Calculated properties

| Compound | Space group | Case | Theory | Remark | Result | observed |
|---|---|---|---|---|---|---|
| Mg$_2$Cd$_2$Se$_3$S | No. 25 | - | PET-OMat-S (machine-learned potential) | - | enthalpy of formation -0.86 eV per atom | - |
| PoCl | No. 12 | - | HISS | - | calculated E$_g$ 1.30 eV | - |
| B$_4$AsP$_3$ | No. 8 | - | DFT (PBEsol) | - | enthalpy of formation -0.31 eV per atom | - |
| AlB$_2$N$_3$ | No. 8 | - | DD-r²SCANH | - | calculated E$_g$ 4.79 eV | - |
| rhombohedral KNbO3 | R3m | +0.5% biaxial strain in the (10-10) plane | DFT (r2SCAN) | without LO-TO splitting | highest-frequency Γ mode without LO–TO splitting 599 cm⁻¹ | unstrained KNbO3 (R3m): highest zone-centre phonon = 600 cm⁻¹ (A1(TO) frequency) |
| Ti$_2$WCu$_6$ | No. 191 | - | MS2 | - | N(E) within ~0.2 eV of E$_F$ 0.369 states/eV per atom | - |
| BSi$_2$As | No. 122 | - | hybrid DFT (HSE06) | - | calculated E$_g$ 0.66 eV | - |
| TlAlPAs | No. 115 | - | DFT (LDA) | - | volume per atom 24.3 Å^3/atom | - |